With PBE, we obtain for La₂PtAuZn₂ [Pmc2₁, #26] a density of 9.89 g/cm³, an energy above competing phases of 4 meV/atom, a cohesive energy of 4.00 eV/atom and a states at Fermi level of 0.64 per eV per atom.
With r2SCAN+rVV10, we obtain for AgInOCl2 [Pmmn] a computed band gap of 0.10 eV.
With DD-r2SCANH with spin-orbit coupling, we obtain for monoclinic Cu₂SiS₃ a computed band gap of 2.55 eV. When it is measured, the band gap is 2.56 eV (powder).
With PBE, we obtain for VMoBC [Cmcm, #63] a net magnetic moment of 0.00 μB/atom.